According to r2SCAN meta-GGA, PbGe (Pmm2) has a volume of 32 Å^3/atom.
At the HSE12s level, trigonal ordered Sr$_{0.5}$Ca$_{0.5}$HgSn (P3m1) shows a volume of 28 Å^3/atom.
According to DFT-LDA, orthorhombic MoSiW$_2$ (Ama2) has a volume of 14 Å^3/atom.
Experimentally, SrO2 (I4/mmm) at ambient pressure has a volume of 13.76 Å³/atom (diffraction). According to SCAN+rVV10, monoclinic strontium peroxide (SrO$_2$) (C2/c) (at 7.5 GPa) has a volume of 13 Å^3/atom.
At the r2SCAN meta-GGA level, In2Ga2AlAs2P3 (Cm) shows a volume of 23 Å^3/atom.
According to OFR2, tetragonal Al$_3$MoY$_4$ (I4/mmm) has a volume of 23 Å^3/atom.
According to r2SCAN+D3(BJ), monoclinic Cl$_2$Te$_2$Zr (C2/m) has a volume of 28 Å^3/atom.
At the PET-OMAD-S (machine-learned potential) level, tetragonal C$_2$CsCu (P4$_2$/mmc) (+1.5% uniaxial strain along [110]) shows a volume of 27 Å^3/atom.
At the PET-OMat-S (machine-learned potential) level, TiRu2 (Cmmm) shows a volume of 15 Å^3/atom.
According to MACE-MPA-0 (machine-learned potential), tetragonal Ag$_3$Al$_2$TaTi$_4$ (P4mm) has a volume of 17 Å^3/atom.
In the lab, C2CuN2S2 (P-1) shows a volume of 17.25 Å³/atom (300 K, diffraction). According to rVV10, monoclinic C$_2$CuN$_2$S$_2$ (C2/m) has a volume of 17 Å^3/atom.
According to HSE06 hybrid DFT, Au2SnS3 (Cc) has a volume of 27 Å^3/atom.
At the r2SCAN meta-GGA level, orthorhombic BeBr$_3$Cs (Cmc2$_1$) shows a volume of 34 Å^3/atom.
At the DFT (PBEsol) level, monoclinic strontium tetrasulfide (SrS$_4$) (C2/c) shows a volume of 21 Å^3/atom.
Measurements on Fe3O4 (Fd-3m) find a volume of 10.54 Å³/atom (12 K, diffraction). According to r2SCAN+rVV10, inverse spinel ferroferric oxide has a volume of 11 Å^3/atom.
At the HSE06 hybrid DFT level, cubic manganese hexafluorotitanate (MnTiF$_6$) (Fm$\bar{3}$m) (-1% uniaxial strain along [111]) shows a volume of 16 Å^3/atom.
At the r2SCAN+D3(BJ) level, 1T-CCl$_2$Sc$_2$ shows a volume of 18 Å^3/atom.
At the MS0 level, TlAsF6 (R-3m) shows a volume of 16 Å^3/atom.
At the PBEsol+D3(BJ) level, rhombohedral PbSe$_3$TeZn$_3$ (R3m) shows a volume of 26 Å^3/atom.
According to SevenNet-0 (machine-learned potential), orthorhombic Al$_2$La$_2$O$_2$SSe$_3$ (Pmc2$_1$) has a volume of 20 Å^3/atom.
At the DFT (PBEsol) level, rhombohedral AtNaO$_3$ (R3c) shows a volume of 15 Å^3/atom.
According to MS-PBEl, infinite-layer CaCuO$_2$ (-2% uniaxial strain along [100]) has a volume of 12 Å^3/atom.
According to PET-OMat-S (machine-learned potential), TlMgScCl6 (P312) has a volume of 30 Å^3/atom.
According to r2SCAN+rVV10, tetragonal GeNiPd (P4/nmm) (+1.5% uniaxial strain along [110]) has a volume of 13 Å^3/atom.
In the lab, unstrained GaNbO4 (C2) shows a volume of 12.59 Å³/atom (diffraction). According to PET-OMAD-S (machine-learned potential), tetragonal gallium niobate (GaNbO$_4$) (I$\bar{4}$) (+1% uniaxial strain along [110]) has a volume of 25 Å^3/atom.
Measurements on LaInO3 (Pnma) find a volume of 13.97 Å³/atom (295 K, diffraction). At the HSE06 hybrid DFT level, hexagonal lanthanum indate (LaInO$_3$) (P6$_3$/mmc) shows a volume of 16 Å^3/atom.
At the PBEsol+U level, hexagonal BaMgOS (P6$_3$mc) shows a volume of 22 Å^3/atom.
According to PET-OMat-S (machine-learned potential), BaPdSi₂Ge (Fmm2) has a volume of 21 Å^3/atom.
According to HSE06 hybrid DFT, tetragonal CaInLa$_2$S (P4/mmm) has a volume of 32 Å^3/atom.
At the DFT (PBEsol) level, CoPd5 (Cmmm) shows a volume of 14 Å^3/atom.
According to rVV10, rhombohedral BrH$_2$La (R$\bar{3}$m) (at 3 GPa) has a volume of 18 Å^3/atom.
At the PBEsol+U level, monoclinic As$_2$MgO$_6$ (C2/m) shows a volume of 12 Å^3/atom.